Computed values

| crystal | space group | functional | cell volume per atom [Å^3/atom] | observed |
|---|---|---|---|---|
| zinc(II) oxide | No. 8 | rigid-ion Morse (force field) | 11.6 | ZnO (P63mc): volume 11.80 Å³/atom (diffraction) |